{"formula": "ZrSiO4", "sg": "F-43m", "experiment": "ZrSiO4 (zircon, tetragonal, I41/amd): highest zone-centre phonon 1008 cm⁻¹ (Raman spectroscopy)", "xc": "GGA-PBEsol", "remark": "without LO-TO splitting", "highest optical phonon frequency at Γ [cm^-1]": 1045}
{"formula": "rock-salt TiN", "sg": "Fm-3m", "case": "+2.25% biaxial strain in the (001) plane", "xc": "GFN1-xTB (tight binding)", "lowest zone-center optical phonon frequency (negative if imaginary) [cm^-1]": 233.6}
{"formula": "HfZr2TiO8", "sg": "C222", "xc": "r²SCAN", "volume [Å³/atom]": 14}
{"formula": "SnGeN2", "sg": "Ima2", "xc": "GGA-PBE", "computed band gap [eV]": 0.8}